Q: What does GGA-PBEsol give for Sc3InN4 in Cmmm?
A: The E_f is -1.50 eV atom⁻¹.

Q: What does GGA-PBE give for YBiAl2O6 in #121?
A: The cell volume per atom is 10.7 A^3/atom.

Task: estimate the SevenNet-l3i5 (machine-learned potential) result for Ag4In4Se7S in #160 (remark: without LO-TO splitting).
Answer: highest phonon wavenumber at q = 0 (without LO–TO splitting) 195 cm⁻¹

Task: estimate the WC result for ordered Ta0.5Nb0.5N in #156.
Answer: density of states within about 0.4 eV of the Fermi energy 0.192 states/eV per atom

Q: What does PET-OMAD-S (machine-learned potential) give for TaWAl6 in P4/mmm?
A: The cell volume per atom is 15.2 A^3/atom.

Task: estimate the MACE-MPA-0+D3(BJ) (machine-learned potential) result for InSb3Se2Te4 in Cm.
Answer: bulk modulus B 33 GPa

Task: estimate the SevenNet-l3i5+D3(BJ) (machine-learned potential) result for ordered Al0.75Ga0.25N in #156.
Answer: cell volume per atom 10.7 A^3/atom

Task: estimate the HSE06@PBE result for a sheet of Cd3ZnBr8 (on the lattice of Cd3ZnCl8).
Answer: E_vac − E_CBM 2.77 eV

Q: What does GGA-PBEsol give for LiIO3 in P63 (+3% uniaxial strain along [0001], other dimensions held)?
A: The average nearest-neighbor distance is 1.881 Å, the shortest I–neighbor distance in the first coordination shell is 1.832 Å and the longest center-to-vertex distance in the I coordination polyhedron is 1.832 Å.

Task: estimate the GGA-PBEsol result for Ba2LaAg3O7 in #47.
Answer: density of states within about 0.4 eV of the Fermi energy 0.233 states/eV per atom

Task: estimate the GGA-PBE result for TiNb2N3 in #12 (remark: without LO-TO splitting).
Answer: highest phonon wavenumber at q = 0 (without LO–TO splitting) 592 cm⁻¹

Q: What does GGA-PBE give for ordered Sn0.5Si0.5O2 in #65 (under biaxial strain of -1% in the (001) plane)?
A: The static k value is 14.3.

Q: What does PBE+D3 give for α-LiAlO2 in R-3m?
A: The calculated min. direct gap is 6.439 eV.

Q: What does HSE give for a 2D slab of MnBi2Te4 (+0.8% in-plane biaxial strain) (remark: doubtful: the step to a band edge, which was taken from another method's bands, may not hold here)?
A: The calculated band gap is 1.51 eV.

Q: What does LDA give for HfN in #194 (remark: doubtful)?
A: The mean magnitude of the group velocity on the Fermi surface is 5.065 10⁵ m/s.

Q: What does PET-OMAD-S (machine-learned potential) give for TaMo2CuAl7 in #8?
A: The bulk modulus B is 143 GPa.

Task: estimate the MACE-MPA-0 (machine-learned potential) result for cubic GaN (under uniaxial strain of +1.5% in the [001] direction).
Answer: cell volume per atom 11.7 A^3/atom
Measurements on unstrained GaN (P63mc) find a volume of 11.52 Å³/atom (diffraction).

Q: What does GGA-PBEsol give for Mg3CdZn2O6 in P3m1?
A: The cell volume per atom is 12.5 A^3/atom.

Q: What does MACE-MPA-0 (machine-learned potential) give for HfZrNb2O8 in #25 (under biaxial strain of +0.75% in the (001) plane)?
A: The strain energy E_s is 2.062 meV/atom and the half-trace of the in-plane stress tensor (compression negative) is 3.910 GPa.

Q: What does GLLB-SC give for zinc-blende GaAs (using the AlAs cell parameters)?
A: The calculated min. direct gap is 0.647 eV.
Measurements on unstrained GaAs (F-43m) find a band gap of 1.43 eV (bulk).

Task: estimate the GGA-PBE result for Ta3W2C5 in #71 (under biaxial strain of -1% in the (001) plane).
Answer: density of states within about 0.2 eV of the Fermi energy 0.376 states/eV per atom, strain energy E_s 4.617 meV/atom and half-trace of the in-plane stress tensor (compression negative) -6.940 GPa

Q: What does GGA-PBE give for Ti6BSi2 in P-62m (+3% biaxial strain in the (0001) plane, other dimensions held)?
A: The density of states within about 0.2 eV of the Fermi energy is 0.658 states/eV per atom, the strain energy E_s is 28.09 meV/atom and the half-trace of the in-plane stress tensor (compression negative) is 9.606 GPa.

Q: What does LDA give for ZrPt2NiSi4 in #6 (remark: doubtful: it includes the strain energy of another functional's geometry)?
A: The E_f is -0.54 eV atom⁻¹.

Task: estimate the PBE+D3(BJ) result for AlB3N2P2 in #156.
Answer: cell volume per atom 11.4 A^3/atom

Task: estimate the PET-OMat-S (machine-learned potential) result for wurtzite ZnS (B4-type starting model).
Answer: relative energy vs. the R3m polymorph 1.28 meV/atom

Q: What does PET-OMat-S (machine-learned potential) give for Zn2Hg6SeSTe6 in #160?
A: The bulk modulus B is 37 GPa.

Q: What does r²SCAN give for ordered W0.8Mo0.2N in #187 (under uniaxial strain of -0.5% in the [0001] direction)?
A: The density of states within about 0.2 eV of the Fermi energy is 0.524 states/eV per atom, the strain energy E_s is 0.487 meV/atom and the axial stress under uniaxial loading (tensile positive) is -2.734 GPa.

Q: What does GGA-PBE give for smithsonite (ZnCO3) in R-3c (remark: doubtful)?
A: The c lattice constant is 15.26 Å.
Experiment gives ZnCO3 (R-3c) a = 4.66, c = 15.02 Å (smithsonite).

Q: What does GGA-PBE give for Ca2ScNbO6 in #123?
A: The calculated band gap is 1.41 eV.

Q: What does r²SCAN give for WMoS2Se2 in #6 (under biaxial strain of -1% in the (001) plane)?
A: The harmonic mean of the directional hole effective masses is 0.837 m₀.

Q: What does r2SCAN+rVV10 give for PtSiCSn in #160 (at 16 GPa)?
A: The cell volume per atom is 13.9 A^3/atom.

Q: What does GGA-PBEsol give for CuAgIn5Sn in #99?
A: The cell volume per atom is 22.1 A^3/atom.